Computed values

We ran rev-vdW-DF2 on a nanosheet of MgPbO$_{2}$ (No. 99) (1 layer) (remark: doubtful) and found that its ionization energy is 4.49 eV.
Experiment gives KI (Fm-3m) an electron affinity of 1.2 eV. We ran HSE06@PBE on the (001) surface of rock-salt KI (17.5 Å film) and found that its electron affinity is 1.43 eV.
We ran rVV10 on Mo2S3Se (Pm) and found that its energy of formation is -0.87 eV/atom.
We ran DFT-LDA on a neutral silicon antisite on the nickel site in fluorite-type NiSi$_{2}$ (24-atom cell, Si-rich) and found that its defect formation energy is 1.80 eV.
When the (11$\bar{2}$0) surface of MgGeN$_{2}$ (No. 156) (8.0 Å film) is calculated with PBE+D3, the ionization energy is 4.70 eV.
When an indium substitutional on silicon (site 3 of 3) in ordered Sn$_{0.25}$Si$_{0.25}$Ge$_{0.5}$ (No. 156) (1 in 9) is calculated with MACE-MPA-0 (machine-learned potential), the substitution energy is 0.25 eV.
We ran DFT (PBEsol) on Hf$_{2}$CN (No. 123) and found that its lattice constant a is 3.217 Å, its lattice constant c is 4.547 Å, its density is 13.52 g/cm³, its mean distance to the nearest neighbour is 2.273 Å and its shortest distance between two atoms is 2.273 Å.
We ran DFT (PBE) on Pb2SnS2Se (Cm) and found that its volume is 27.5 Å³/atom.
As measured, undoped K2PdBr4 (P4/mmm) has an optical gap of 1.82 eV (single crystal, 8 K, optical absorption). When a chlorine substitutional on bromine in K$_{2}$PdBr$_{4}$ (No. 123) (1 in 16) is calculated with DFT (PBEsol), the theoretical widest gap near the Fermi level is 1.667 eV and the theoretical gap between filled and empty levels is 1.057 eV.
When Au$_{2}$TlGa$_{3}$ (No. 42) is calculated with PET-OMAD-S (machine-learned potential), the elastic Debye temperature is 146.6 K.
We ran MACE-MPA-0+D3(BJ) (machine-learned potential) on a neutral Se-on-Te antisite in Mo2SSe2Te (P3m1) (24-atom cell, from the pure elements) and found that its defect formation energy is -0.84 eV.
When a nanosheet of BiSbSeTe$_{2}$ (No. 11) (2 layers) is calculated with SCAN, the electron affinity is 4.47 eV.